Calculated properties

compound  symmetry  case  experiment  functional  total magnetic moment per atom [μ_B/atom]
Au2 Ga1 Mn1  Fm-3m, cubic  +2.4% uniaxial strain along [110], other dimensions held  -  r2SCAN+rVV10  1.04
Co1 Ga1 Mn2  F-43m, cubic  +1.2% biaxial strain in the (001) plane  unstrained Co1 Ga1 Mn2 (F-43m): saturation moment per atom = 0.5125 μB (polycrystal, 5 K, SQUID VSM magnetisation)  mBEEF  2.00